First-principles data

Formula & Symmetry & System & Theory & Remark & Result & expt. \\
\hline
TiBaO₂S & Pm, no. 6 & -2.4% [010] uniaxial strain, lateral dimensions fixed & GGA-PBE & - & calculated energy gap 1.79 eV & - \\
SnGe2S3 & C2/m & - & LDA & - & formation energy -0.37 eV per atom & - \\
antifluorite potassium hexachloroplatinate & - & - & GGA-PBEsol & - & volume 25.4 Å3/atom & volume = 25.18 Å³/atom (98 K, diffraction) \\
Pb₃GeO₄ & Cm, no. 8 & - & rev-vdW-DF2 & - & volume 18.0 Å3/atom & - \\
Na2O6IBr & Cm & - & GGA-PBEsol & doubtful & hole effective mass mh* harmonically averaged over directions 4.114 m₀ & - \\
WZrS₃Se & P3m1, no. 156 & - & GFN1-xTB (tight binding) & doubtful: it relaxed to a cell whose proportions differ from the given one's by over 8% & lowest Γ-point phonon frequency excluding acoustic modes (imaginary reported as negative) 22.92 1/cm & - \\
MgTiCl3 & Cmcm & on the lattice of MgZrCl3 & GGA-PBE & - & DOS within ~0.2 eV of EF 0.573 states/eV per atom; DOS spin polarization near EF 74.44 %; maximum local spin moment 1.859 μB & - \\
AlB2P3 & P-3m1 & - & PBE+D3 & - & DOS within ~0.4 eV of EF 0.239 states/eV per atom & - \\
PdPtIr₂Si₄ & Pm, no. 6 & -3.6% isotropic strain within the (001) plane & GGA-PBEsol & - & volume 13.8 Å3/atom & - \\
AlInCdO₄ & R3m, no. 160 & -0.75% isotropic strain within the (0001) plane & GGA-PBEsol & - & volume 12.2 Å3/atom & - \\
ZnSnO2 & I4mm & - & LDA & - & formation energy -1.60 eV per atom & - \\
SnO2 & R32 & - & HSE06@PBE & - & calculated energy gap 3.72 eV & SnO2 (phase not stated): band gap = 3.5 eV (before swift heavy ion irradiation) \\
Ge3Si & R3m & -2.25% biaxial strain in the (0001) plane & GGA-PBEsol & - & strain component in the direction normal to (0001) 0.913 % & - \\
Bi₄S₃Te₃ & - & 2D form & HSE06 & - & calculated direct gap Eg,dir 1.255 eV & - \\
Cd₇S₆Se & R3m, no. 160 & - & Stillinger-Weber (force field) & without LO-TO splitting & top zone-centre optical mode 380 1/cm & - \\
HfZrO₄ (HZO) & P4̄m2, no. 115 & +0.8% isotropic strain within the (110) plane & r²SCAN & - & calculated direct gap Eg,dir 4.891 eV & - \\
GeSi₂O₆ & C222, no. 21 & +1% axial strain in the [010] direction & GGA-PBE & - & volume 14.9 Å3/atom & - \\
InOCl (indium oxychloride) & - & 2D form, +1.2% in-plane biaxial strain & PBE+D3(BJ) & - & E_vac − E_VBM 7.75 eV & - \\
AgGdRb₂Cl₆ & Fm3̄m, no. 225 & - & PBE+U & - & maximum local spin moment 6.850 μB & - \\
In₄PAs₃ & R3m, no. 160 & - & PET-OMat-S (machine-learned potential) & - & volume 28.8 Å3/atom & - \\
Mo₂STe₃ & Imm2, no. 44 & -1% isotropic strain within the (010) plane & rev-vdW-DF2 & - & hole effective mass mh* harmonically averaged over directions 0.829 m₀; ΔE vs. the undeformed cell 2.735 meV/atom; mean in-plane stress (negative in compression) -1.775 GPa & - \\
ZrNbCl6 & Fm-3m & - & LDA (VWN) & - & DOS within ~0.2 eV of EF 0.618 states/eV per atom & - \\
PbMgSeTe & R3m & - & GGA-PBE & - & me* 0.23 m₀ & - \\
Fe6Cd4SbO12 & Fmm2 & - & PBE+U & - & maximum local spin moment 4.200 μB & - \\
Ga₄InSb₅ & Cm, no. 8 & - & SevenNet-l3i5 (machine-learned potential) & - & volume 30.9 Å3/atom & - \\
Ge₃Si₅C₄ & P3m1, no. 156 & at p = 1.5 GPa & GGA-PBE & - & cell length a 3.421 angstrom; lattice constant c 17.43 angstrom; density 3.819 g/cm3; mean NN distance 2.003 angstrom; shortest Si nearest-neighbour distance 1.877 angstrom; distance from silicon to the furthest atom in its first coordination sphere 2.359 angstrom & - \\
Sn₅S₃Se₇ & Cm, no. 8 & shear strain of +4.5% between the [010] and [100] directions & LAK & - & calculated direct gap Eg,dir 1.215 eV & - \\
Hf₂NSe & Pmm2, no. 25 & - & GGA-PBE & - & formation energy -1.08 eV per atom & - \\
ZrTi2PtSi4 & Pm & - & PET-OMat-S (machine-learned potential) & - & formation energy -0.63 eV per atom & - \\
NiMnSb₆ & C2/m, no. 12 & - & GGA-PBEsol & - & DOS within ~0.4 eV of EF 0.452 states/eV per atom; DOS spin polarization near EF -60.30 %; maximum local spin moment 1.256 μB & - \\
SmNi2Ge & Pnma & - & GGA-PBE & - & cell length a 7.267 angstrom; lattice constant b 6.462 angstrom; lattice constant c 5.622 angstrom & - \\
CuGaS2 & R-3m & - & SevenNet-l3i5 (machine-learned potential) & - & formation energy -0.31 eV per atom & - \\